Simulation summary

BaSiCl6 in No. 225 by MGGAC (remark: doubtful) => hole mass (harmonic mean over directions) 3.232 m_e
PoSe2 in No. 166, +1% uniaxial strain along [1-100] by rev-vdW-DF2 => volume 29.4 Å³ per atom
NaGaSe2 in No. 72, on the lattice of AgGaSe2 by HSE06+D3 (remark: doubtful) => hole mass (harmonic mean over directions) 0.589 m_e
Al2Se3 in No. 44 by r2SCAN meta-GGA => electron effective mass 0.37 electron masses
Nb3Ag in P4/nmm by HSE06 hybrid DFT => lowest optical phonon at the zone centre (negative if imaginary) 40.09 cm⁻¹
RhPt5Cu4 in No. 123 by r2SCAN meta-GGA => elastic constant C33 254.1 GPa, elastic constant C44 92.52 GPa, Poisson's ratio (Hill average) 0.357, longitudinal speed of sound in a polycrystal 4.450 km/s, transverse speed of sound in a polycrystal 2.101 km/s, elastic Debye temperature 294.3 K
NbSn4S8Se2 in No. 12 by rev-vdW-DF2 => volume 23.1 Å³ per atom
La2NOCl in No. 156 by SevenNet-l3i5 (machine-learned potential) => formation energy -2.51 eV per atom
In3AlNP3 in P3m1 by MACE-MPA-0 (machine-learned potential) => shear modulus (Hill average) 34.29 GPa, Young's modulus (Hill average) 89.78 GPa, elastic constant C11 130.8 GPa, elastic constant C12 62.85 GPa, elastic constant C13 44.85 GPa, elastic constant C33 139.6 GPa
LaCu3Sb2 in P-3m1 by PET-OMat-S (machine-learned potential) => formation energy -0.36 eV per atom
Mo2TiCrN4 in Imma by BEEF-vdW => magnetic moment 0.36 μB per atom
GaAlNBi in No. 31, +3.6% biaxial strain in the (010) plane, other dimensions held by rev-vdW-DF2 => density of states within about 0.2 eV of the Fermi level 0.300 states/eV per atom, energy relative to the unstrained cell 23.12 meV/atom, mean in-plane stress, positive in tension 4.916 GPa
NiCoSi4 in R-3m by r2SCAN meta-GGA => formation energy -0.42 eV per atom
Ga2Te5 in No. 87 by evGW0@r2SCAN => calculated smallest direct gap 1.889 eV; vs measured: Ga2Te5 (I4/m): smallest direct gap = 1.36 eV (film, optical absorption corrected for scattering)
Fe3Co2PdNi6 in No. 25 by WC => calculated band gap 0.00 eV
UCuP2 in No. 139 by HSE12s => magnetic moment 0.49 μB per atom; vs measured: saturation moment per atom = 0.245 μB (single crystal, magnetisation)
NaCl-type CdSe by rSCAN (remark: doubtful: the average over energy may be far from the value at the Fermi level itself, and can even change the other way) => density of states within about 0.2 eV of the Fermi level 0.184 states/eV per atom
In5GaP4Sb2 in No. 8, +1.6% biaxial strain in the (001) plane by PET-OMat-S (machine-learned potential) => volume 29.1 Å³ per atom
ZrTi2PdNi3P4 in No. 6, -1.5% biaxial strain in the (001) plane by r2SCAN meta-GGA => lattice constant a 6.089 Å, lattice constant b 3.586 Å, lattice constant c 7.013 Å, density 6.435 g/cm³, mean distance to the nearest neighbour 2.322 Å, shortest distance from Zr to its first shell of neighbours 2.574 Å
Sr3Sc2O5Te in No. 123 by r2SCAN0 => calculated smallest direct gap 4.343 eV
Ti5Mo4Ni in P4/mmm by PET-OMat-S (machine-learned potential) => shear modulus (Hill average) 15.91 GPa, Young's modulus (Hill average) 46.22 GPa, elastic constant C11 206.3 GPa, elastic constant C12 151.6 GPa, elastic constant C13 131.2 GPa, elastic constant C33 216.9 GPa
C14H14I2N2OZn in P-1 by r2SCAN+D3(BJ)-ATM => calculated smallest direct gap 2.128 eV
ordered Hf0.5Zr0.5Cr2 in No. 164 by MACE-MPA-0 (machine-learned potential) => formation energy -0.05 eV per atom
tetragonal InTe in I4/mcm, -2.4% biaxial strain in the (100) plane, other dimensions held by r2SCAN+SOC => energy relative to the unstrained cell 7.713 meV/atom, mean in-plane stress, positive in tension -1.633 GPa
ordered Sn0.25Si0.75O2 in No. 5, +4.5% biaxial strain in the (001) plane by GGA-PBEsol (remark: doubtful) => lattice constant b 7.504 Å, lattice constant c 7.206 Å, strain normal to the (001) plane -0.447 %
MnNi2Co in No. 139 by RPA@PBEsol (remark: doubtful: it includes the strain energy of another functional's geometry) => formation energy 0.01 eV per atom
Ba4Bi2Se in No. 139 by mBEEF => formation energy -1.27 eV per atom
Co3Ni in No. 123 by EAM (force field) (remark: without LO-TO splitting) => highest zone-center phonon 316 cm⁻¹
HfV2N3 in No. 11 by MACE-MPA-0 (machine-learned potential) => formation energy -1.28 eV per atom
ordered Ag2GeS2Te0.5Se0.5 in No. 8, -2% biaxial strain in the (001) plane by r2SCAN meta-GGA => longest distance from Ag to its first shell of neighbours 2.800 Å, strain normal to the (001) plane 2.015 %
Pd5Ge in Cmme by GGA-PBEsol => density of states within about 0.4 eV of the Fermi level 0.807 states/eV per atom
UNCl in No. 129, +3% uniaxial strain along [001] by optB86b-vdW+U+SOC => magnetic moment 0.48 μB per atom